formula; symmetry; theory; computed band gap [eV]; experiment
hafnium mononitride (HfN); No. 189; HSE; 0.00; HfN (Fm-3m): band gap = 0 eV (a metal, no gap)
Sn3TiS5Se3; No. 160; GGA-PBEsol; 0.17; -